DFT results

| compound | symmetry | system | measured | method | remark | average volume per atom [Å³/atom] |
|---|---|---|---|---|---|---|
| NiPtRhW | I-4m2 | - | - | DFT-r2SCAN | - | 13.7 |
| GaInZnTe2Se2 | C2 | - | - | DFT-r2SCAN | - | 29.2 |
| SnLu4C2Sb | P-6m2 | - | - | HSEsol | - | 20.1 |
| YBa3 | P4/mmm | - | - | DFT (LDA) | - | 45.7 |
| Ba3S2Se | P-3m1 | - | - | DFT-PBEsol | - | 32.8 |
| AlGa3NAs3 | Pmm2 | - | - | PET-OMat-S (machine-learned potential) | - | 20.2 |
| TiIrRh2 | P4/mmm | - | - | DFT-PBEsol | - | 13.8 |
| ZnTe | R3m | - | ZnTe (F-43m): volume 28.22 Å³/atom (diffraction) | r²SCAN+D4 | - | 28.2 |
| Pt5W | P-62m | under 1.5 GPa pressure | - | DFT (LDA) | - | 14.6 |
| PtZnLa2O6 | R-3 | - | - | PBEsol+U | - | 12.0 |
| TiGa3InSb5 | R3m | - | - | DFT-r2SCAN | - | 30.7 |
| PdTaTe3S | P3m1 | - | - | rev-vdW-DF2 | - | 25.1 |
| Sn3Si7 | R3m | - | - | MACE-MPA-0 (machine-learned potential) | - | 24.6 |
| L12 TiCo3 | Pm-3m | -2.4% biaxial strain in the (111) plane | unstrained TiCo3 (Pm-3m): volume 11.80 Å³/atom (diffraction) | DFT-r2SCAN | doubtful | 11.1 |
| ZrBi2SrO6 | R-3 | - | - | DFT (LDA) | - | 15.6 |
| Ag3SeF2 | Immm | - | - | HISS | doubtful: it relaxed to a cell whose proportions differ from the given one's by over 8% | 17.0 |